Cd4(SH)S3Cl (space group P21/m) by DFT-HSE06 → computed smallest direct gap 2.59 eV, bandgap calculated with spin–orbit coupling (SOC) 2.58 eV
Ag3AuTe2 (space group I4132) by DFT-HSE06 → computed smallest direct gap 0.59 eV; vs observed: band gap = 0.58 eV (cubic petzite, powder, 300 K, UV-Vis-NIR diffuse reflectance)